| Compound | Space group | Case | Method | Remark | Result | experiment |
|---|---|---|---|---|---|---|
| Sr5Se2S2Te | Cm | - | BEEF-vdW | doubtful | electron effective mass m* 0.43 m₀ | - |
| BePbCd2S4 | I-42m | - | r²SCAN | - | electron effective mass m* 0.51 m₀ | - |
| Sc3RuGa2Al3 | P-62m | - | AM05 | - | density of electronic states g(E) within roughly 0.2 eV on either side of the Fermi level 0.540 states/eV per atom | - |
| triclinic Te2O3F2 | P-1, #2 | -1% (001) biaxial strain | RS-DDH | - | theoretical minimum direct band gap 5.523 eV | - |
| orthorhombic InAlP2 | Pmmn, #59 | - | GGA-PBEsol | - | formation energy from the elements -0.18 eV per atom | - |
| tetragonal zirconium monosulfide | P4/nmm, #129 | biaxially strained by +1.6% in the (110) plane, cell otherwise fixed | GGA-PBEsol | - | theoretical E_gap 0.00 eV | unstrained ZrS (NaCl type, Fm-3m): band gap 0 eV (a metal, no gap) |
| trigonal Hf2TiS6 | P-3m1, #164 | +1% (0001) biaxial strain | r2SCAN+D3(BJ) | - | theoretical minimum direct band gap 0.638 eV | - |
| orthorhombic HfZrSi | Ima2, #46 | - | HSE | - | wavenumber of the lowest-lying optical phonon at the Brillouin zone centre (negative if imaginary) 106.3 cm-1 | - |
| trigonal NbWMoO9 | P3m1, #156 | - | r²SCAN | doubtful | density of electronic states g(E) within roughly 0.4 eV on either side of the Fermi level 0.335 states/eV per atom | - |
| tetragonal Mg2CdZnO4 | P4mm, #99 | -3% (001) biaxial strain | BLYP | doubtful: it relaxed to a cell whose proportions differ from the given one's by over 8% | energy relative to the unstrained structure 0.890 meV/atom; average of the two in-plane principal stresses (tension taken as positive) -0.994 GPa | - |
| trigonal Cs3FCl2 | P-3m1, #164 | - | SevenNet-0 (machine-learned potential) | - | atomic volume 38.1 A^3/atom | - |
| Sr2SnBi2 | Cmc21 | - | PET-OMat-S (machine-learned potential) | - | wavenumber of the lowest-lying optical phonon at the Brillouin zone centre (negative if imaginary) 25.54 cm-1 | - |
| monoclinic BaYZnAg3 | Cc, #9 | - | r²SCAN | - | density of electronic states g(E) within roughly 0.4 eV on either side of the Fermi level 0.623 states/eV per atom; Γ-point frequency of the computational cell's topmost phonon branch 165.2 cm-1 | - |
| monoclinic InGa2NSb2 | Cm, #8 | - | HSE | - | density of electronic states g(E) within roughly 0.2 eV on either side of the Fermi level 0.076 states/eV per atom | - |
| rhombohedral Zn7S2Se2Te3 | R3m, #160 | - | HSE | - | theoretical minimum direct band gap 1.350 eV | - |
| monoclinic AgAl3 | P2_1/m, #11 | - | OFR2 | - | density of electronic states g(E) within roughly 0.2 eV on either side of the Fermi level 0.348 states/eV per atom | - |
| cubic Hg3PtSn8 | Pm-3m, #221 | using the Zn3PtSn8 cell parameters | SevenNet-l3i5 (machine-learned potential) | - | wavenumber of the lowest-lying optical phonon at the Brillouin zone centre (negative if imaginary) 19.97 cm-1 | - |
| 27R-silicon carbide | - | +0.8% (0001) biaxial strain | EDIP (force field) | - | atomic volume 10.5 A^3/atom | unstrained SiC (27-layer polytype, R3m): volume 10.34 Å³/atom (diffraction) |
| monoclinic GeSnS2Se2 | Cm, #8 | - | r2SCAN+D3(BJ) | - | average of the 6 shortest interatomic distances from the Ge site 2.512 angstrom | - |
| MgZnO2 | R3m | +2.4% biaxial strain in the (10-10) plane | LDA | - | atomic volume 11.8 A^3/atom | - |
| tetragonal Fe4Cu5 | I4/mmm, #139 | - | r²SCAN | - | atomic volume 11.8 A^3/atom | - |
| tetragonal barium zirconate | I4/mcm, #140 | - | v2-sregTM | - | theoretical E_gap 3.38 eV | BaZrO3 (cubic perovskite, Pm-3m): band gap 5.3 eV |
| cubic Hf3ZrC4 | Pm-3m, #221 | - | vdW-DF-cx | doubtful: it includes the strain energy of another functional's geometry | enthalpy of mixing ΔH_mix from the Fm-3m end members ZrC and HfC 2.193 meV/atom | - |
| Hf3Pb | Cmcm | - | GGA-PBEsol | - | density of electronic states g(E) within roughly 0.2 eV on either side of the Fermi level 0.786 states/eV per atom | - |
| CdHgZn2Te4 | I-4 | - | r²SCAN | - | lattice parameter a 6.353 angstrom; length of lattice vector c 12.58 angstrom; crystal density 6.241 g/cc; mean nearest-neighbor separation 2.699 angstrom | - |
| tetragonal MgAg2SnSe4 | I-42m, #121 | +1% (100) biaxial strain | GGA-PBEsol | without LO-TO splitting | highest optical phonon frequency at Γ 274 cm-1 | - |
| ThNBr | P4/nmm | - | GGA-PBEsol | doubtful: it relaxed to a cell whose proportions differ from the given one's by over 8% | total (electronic + ionic) dielectric constant 21.1 | - |
| rhombohedral WTiCN | R3m, #160 | at 7.5 gigapascals | GGA-PBEsol | - | density of electronic states g(E) within roughly 0.2 eV on either side of the Fermi level 0.335 states/eV per atom; mean Fermi speed 6.365 10⁵ m/s | - |
| zinc telluride | - | - | GGA-PBEsol | - | theoretical minimum direct band gap 1.260 eV | band gap 2.26 eV |
| MgInGa4O8 | F-43m | - | GGA-PBEsol | - | density of electronic states g(E) within roughly 0.4 eV on either side of the Fermi level 0.091 states/eV per atom; polycrystalline shear modulus in the Voigt-Reuss-Hill approximation 58.98 GPa; VRH-averaged elastic modulus E 158.4 GPa; elastic tensor component C11 219.5 GPa; elastic tensor component C12 141.7 GPa; elastic tensor component C44 77.95 GPa | - |
| tetragonal TiPtAg | I4mm, #107 | - | RPA@r2SCAN | - | formation energy from the elements -0.51 eV per atom | - |
| LuZnPO | R-3m | - | DD-RSH-CAM | - | theoretical E_gap 2.02 eV | - |